Computed values

Bi2KMg4Sb (space group #123) / DFT-HSE06 (remark: without LO-TO splitting) / highest zone-center phonon: 269 cm-1
Cd2MnS3 (space group #186) / PBE0 (remark: not the ground state) / largest spin moment on one atom: 4.528 μB
BaCaGe6Ir2 (space group #38), at 6 GPa / DFT-r2SCAN / lattice constant a: 6.242 Å / lattice constant b: 6.218 Å / lattice constant c: 9.938 Å / density: 8.589 g/cm³ / mean distance to the nearest neighbour: 2.574 Å / shortest distance from Ca to its first shell of neighbours: 3.227 Å
BFe (space group #187), +1.5% (11-20) biaxial strain / MS-PBEl / volume: 8.2 Å³/atom [lab value: unstrained BFe (Pnma): volume = 8.23 Å³/atom (300 K, diffraction)]
Cs2K2Sb2Zn (space group #166) / SevenNet-0 (machine-learned potential) / lowest optical phonon at the zone centre (negative if imaginary): 28.07 cm⁻¹
Cd3MgSe4 (space group #160) / DFT-PBEsol / formation energy: -0.73 eV/atom
AsNaO4Zn (space group #82), [100] axis strained uniaxially by -2% / DFT-HSE06 / computed smallest direct gap: 5.243 eV
Br3OW (space group #12), [100] axis strained uniaxially by -1% / r2SCAN+rVV10 / lowest optical phonon at the zone centre (negative if imaginary): 35.81 cm⁻¹